BaZr4Te8 [R-3m] by r²SCAN+rVV10 => wavelength of the dip in R(λ) 530 nm, reflectivity at the bottom of the spectral dip 18 %
lanthanum palladium silicide (La₂Pd₆Si) [No. 166] by r²SCAN => color coordinate L* 76, a* -2, CIELAB yellow-blue coordinate b* 0.00, C* 2
RbC₂N₇O₆ [No. 2] by r²SCAN => CBM effective mass 17.00 m0
yttrium thorium oxide (YTh₃O₈) [No. 12] by r²SCAN shifted to the HSE06 gap => long-wavelength refractive index 2.23, optical dielectric constant 4.96, n at 589 nm 2.93, birefringence in the long-wavelength limit 0.468, birefringence value (Δn) at λ = 589 nm 1.704, energy at which direct absorption first reaches 1 per micrometre 2.05 eV
thallium iron chromium fluoride (Tl₂FeCrF₆) [No. 139] by r²SCAN+U => magnetic moment per atom 0.00 Bohr magnetons per atom
Hf₂TaAl intermetallic [No. 123] by r²SCAN => bulk resistivity times mean free path along the axis where the product is largest 21.8 ×10⁻¹⁶ Ω m²
MgHf₂Zn₂ intermetallic [No. 127] by r²SCAN => magnesium electric field gradient (V_zz) 0.65 ×10²¹ V/m², asymmetry parameter η of the Mg EFG tensor 0.00, Mg quadrupolar coupling constant C_Q (absolute value) 3.12 MHz, highest Mg NQR frequency 0.937 MHz, hafnium electric field gradient (V_zz) 20.2 ×10²¹ V/m², asymmetry parameter η of the Hf EFG tensor 0.16
rubidium yttrium copper chloride (RbYCuCl₅) [No. 15] by r²SCAN+rVV10 => volume 28.3 Å³ per atom
nickel platinum boride (Ni₂₁Pt₂B₆) [No. 225] by r²SCAN with spin–orbit coupling => μ_orb of Pt (spins ∥ a) 0.036 μ_B
TlHgCoCl5 [C2/c] by r²SCAN+U+rVV10 => electron effective mass m_n* (density of states) 2.9 m0, effective conduction band density of states (300 K) 1.2e+20 cm⁻³, separation between the lowest conduction band and the next one of the same spin 0.01 eV, hole effective mass 4.5 m0, effective hole mass for density of states calculations 4.8 m0, hole effective density of states (Nv) at 300 K 2.6e+20 cm⁻³
LaAuAl [Imm2] by r²SCAN => reflectance (λ = 450 nm) 53 %, reflectance (λ = 550 nm) 51 %, reflectance (λ = 633 nm) 51 %, reflectance (λ = 650 nm) 52 %
BaAg₆Bi₂ intermetallic [No. 123] by r²SCAN+rVV10 => 5d-projected local density of states at the Fermi level per eV per barium atom 0.31, 4d-projected local density of states at the Fermi level per eV per silver atom 0.053, 6s-projected local density of states at the Fermi level per eV per bismuth atom 0.028, 6p-projected local density of states at the Fermi level per eV per bismuth atom 0.64
Sc₂Zn₁₆Al intermetallic [No. 160] by r²SCAN => wavelength of the dip in R(λ) 620 nm, reflectivity at the bottom of the spectral dip 59 %
CaBiTi(PO4)3 [R3c] by r²SCAN => average Bader volume of Ca 12.9 Å^3, average Bader volume of Bi 17.3 Å^3, average Bader volume of Ti 7.4 Å^3, average Bader volume of P 2.9 Å^3, average Bader volume of O 15.7 Å^3
RuK₂Cl₄F₂ [No. 12] by r²SCAN => Ru quadrupolar coupling constant C_Q (absolute value) 174 MHz, highest Ru NQR frequency 52.1 MHz, chlorine electric field gradient (V_zz) 18.0 ×10²¹ V/m², asymmetry parameter η of the Cl EFG tensor 0.20, Cl quadrupolar coupling constant C_Q (absolute value) 35.5 MHz, highest Cl NQR frequency 17.9 MHz
Mn₂AsPO₇ [No. 8] by r²SCAN+U => average on-site plus induced spin moment μ_s per Mn 5 μ_B
NbSe₃ (niobium triselenide) [No. 11] by r²SCAN+rVV10 => volume-normalised absorption cross-section of a small spherical particle in water over 400–700 nm 11 μm²/μm³, volume-normalised absorption cross-section of a small spherical particle in water over 700–1350 nm 5.4 μm²/μm³
TiFeAsO₆ [No. 163] by HSE => calculated bandgap energy 3.19 eV
sodium gold germanide (Na₃AuGe₄) [No. 59] by r²SCAN => shortest Ge–Ge distance 2.58 angstrom, closest Au–Ge contact distance 2.61 angstrom, closest Na–Au contact distance 2.89 angstrom
C₉H₆BrClO [No. 14] by r²SCAN+rVV10 => splitting of the top two valence bands 0.00 eV
lanthanum zinc aluminum germanide (La₃ZnAl₃Ge₂) [No. 189] by r²SCAN => average Bader volume of La 23.1 Å^3, average Bader volume of Zn 21.2 Å^3, average Bader volume of Al 19.5 Å^3, average Bader volume of Ge 29.0 Å^3
Mg₃Ga₉Al₂ intermetallic [No. 71] by r²SCAN => bulk elastic modulus 62 GPa
rubidium zinc indium chloride (RbZn₂InCl₆) [No. 15] by r²SCAN+rVV10 => formation energy -1.51 eV/atom
CoF₂ (cobaltous fluoride) [No. 136] by r²SCAN+U => max. atomic-sphere spin moment m_s 2.64 μ_B, mean spin-splitting energy over the uppermost 1 eV of the occupied bands 0.043 eV, avg. spin splitting (CBM to CBM + 1 eV) 0.007 eV, E(best non-AM order) − E(best AM order) 2.2 meV per magnetic atom; vs experiment: ordered moment 2.57 μB (for Co, at a low temperature)